Ba₁₆BiP₇O₂₄N₈ (space group Cm) by r²SCANh → ΔEf -2.47 eV/atom
Ag₃SbS₄ (space group Pmn2₁) by r²SCANh → ΔEf -0.21 eV/atom
Sc3Al5O12 (space group Ia-3d) by LDA → ΔEf -3.57 eV/atom
potassium ferrite (space group Immm) by r²SCAN+U → ΔEf -1.68 eV/atom; vs experimental value: KFeO2 (Pbca): formation enthalpy -691 kJ/mol, or -1.79 eV/atom (298 K, thermochemical tables)
LaGeBi (space group Cmcm) by r2SCAN → ΔEf -0.82 eV/atom
YbAu₂In₄ (space group P2₁/m) by r²SCAN+rVV10 → ΔEf -0.49 eV/atom
Sc3TcGa2 (space group P-3m1) by r2SCAN → ΔEf -0.63 eV/atom
BeNi₃₂N₁₆ (space group I4/mmm), spin polarization neglected by r2SCAN → ΔEf 0.12 eV/atom